DFT results

Task: estimate the r2SCAN result for SnBa$_2$F$_6$ (No. 71).
Answer: electron effective mass 0.95 m0

Task: estimate the r2SCAN result for Zn$_2$Ti$_6$C (No. 123).
Answer: formation energy -0.4 eV atom⁻¹

Q: What does HLE17 give for Be$_2$TeO (No. 8)?
A: The electron effective mass is 0.84 m0.

Task: estimate the PBEsol result for Fr2Ga2P2O (C2/m) (on the lattice of Fr2Ga2As2O) (remark: without LO-TO splitting).
Answer: highest optical phonon frequency at Γ 573 cm^-1

Q: What does r²SCAN+rVV10 give for BiSbSe$_2$Te (No. 11) (P = 3 GPa)?
A: The theoretical direct band gap is 0.534 eV.
In the lab, BiSbSe2Te (tetradymite solid solution, R-3m) at ambient pressure shows a band gap of 0.3 eV (77 K, scanning tunneling spectroscopy).

Task: estimate the HSE06 result for beta-gallium(III) selenide.
Answer: theoretical band-gap energy 2.1 eV
In the lab, it shows a band gap of 2.04 eV (β, 77 K, indirect, electroabsorption).

Task: estimate the PBEsol result for zinc sulfide (No. 160) (+3% biaxial strain parallel to (0001)).
Answer: volume per atom 20 Å³ per atom
In experiments on unstrained ZnS (10-layer polytype, P63mc), the volume is 19.76 Å³/atom (diffraction).

Q: What does PET-OMAD-S (machine-learned potential) give for Mg2SnSiP4 (I-4)?
A: The formation energy is -0.3 eV atom⁻¹.